DFT-PBEsol predicts that AcMnTeO$_{6}$ in No. 149 has a largest spin moment on one atom of 2.208 μB. HSE06+D3(BJ) gives SnTe$_{2}$ in No. 186 (remark: doubtful: it includes the strain energy of another functional's geometry) a formation energy of -0.14 eV per atom. DFT (LDA) predicts that Lu$_{2}$C in No. 164 (in the unit cell of Sc$_{2}$C) has a density of states within about 0.2 eV of the Fermi level of 0.785 states/eV per atom and a mean Fermi velocity of 2.435 10⁵ m/s. r2SCAN+SOC predicts that fct FePt has a density of states within about 0.2 eV of the Fermi level of 0.620 states/eV per atom, a largest spin moment on one atom of 3.235 μB and a largest orbital moment on one atom, in size of 0.064 μB. Experimentally, it has an ordered moment of 2.8 μB (for Fe, by neutron diffraction, on a bulk sample). PBEsol+D3(BJ) predicts that In$_{3}$Al$_{3}$P$_{2}$As$_{4}$ in No. 156 (remark: doubtful: it includes the strain energy of another functional's geometry) has a formation energy of -0.25 eV per atom. DFT (r2SCAN) gives wurtzite-derived BeSiN$_{2}$ (-2.4% axial strain in the [010] direction) a volume of 8.2 Å³ per atom. Experiment gives unstrained BeSiN2 (Pna21) a volume of 8.36 Å³/atom (diffraction). MS1 predicts that Cu$_{2}$GeTe$_{3}$ in No. 44 (+0.5% axial strain in the [001] direction) has a density of states within about 0.2 eV of the Fermi level of 0.162 states/eV per atom. rVV10 gives C$_{6}$F$_{8}$O$_{4}$ in No. 2 (pressurized to 1.5 GPa) a lowest optical phonon at the zone centre (negative if imaginary) of 62.25 cm⁻¹. DFT-PBEsol predicts that NaAc$_{2}$FeS$_{6}$ in No. 225 has a volume of 20.6 Å³ per atom. M06-HF predicts that alpha-BaCu$_{2}$Se$_{2}$ ((001)-plane biaxial strain: +1.5%) has a theoretical band gap of 7.03 eV. As measured, unstrained BaCu2Se2 (Pnma) has a band gap of 1.8 eV (powder, 295 K, diffuse reflectance). HSE06+D3(BJ) gives Pt$_{5}$SSe$_{8}$Te in No. 156 ((0001)-plane biaxial strain: +1%) a theoretical band gap of 0.00 eV. hybrid DFT (HSE06) predicts that a nanosheet of ScSbSe$_{3}$ (ε$_{biax}$ = -0.8% in plane) has a theoretical band gap of 1.66 eV. hybrid DFT (HSE06) predicts that 36H-SiC (-2.25% (0001) biaxial strain, out-of-plane dimension fixed) has a theoretical band gap of 2.63 eV. In the lab, unstrained SiC (6H) shows a band gap of 3.0 eV (approximate value). rVV10 gives C$_{4}$H$_{5}$ClN$_{2}$O$_{4}$ in No. 14 (pressurized to 1.5 GPa) a theoretical smallest direct gap of 3.035 eV. r2SCAN+D3(BJ) predicts that C$_{10}$H$_{3}$Br$_{2}$Cl$_{2}$IN$_{2}$ in No. 1 (pressurized to 1 GPa) has a lattice constant a of 6.600 Å, a lattice constant b of 8.919 Å, a lattice constant c of 11.38 Å, a density of 2.746 g/cm³, a mean distance to the nearest neighbour of 1.402 Å and a shortest distance from N to its first shell of neighbours of 1.318 Å. In the lab, C10H3Br2Cl2IN2 (P1) shows a = 6.89, b = 9.064, c = 11.774 Å (single crystal, 110 K, single-crystal X-ray diffraction, on the paper's own axes). PET-OMat-S (machine-learned potential) predicts that BaPd2In5 in Immm has a lowest optical phonon at the zone centre (negative if imaginary) of 44.76 cm⁻¹.